Benchmark for NaCuHfSe3 (P21/m)

Band gap
- calculated, DFT (r2SCAN): 0.49 eV
- measured: 1.3 eV (powder, diffuse reflectance)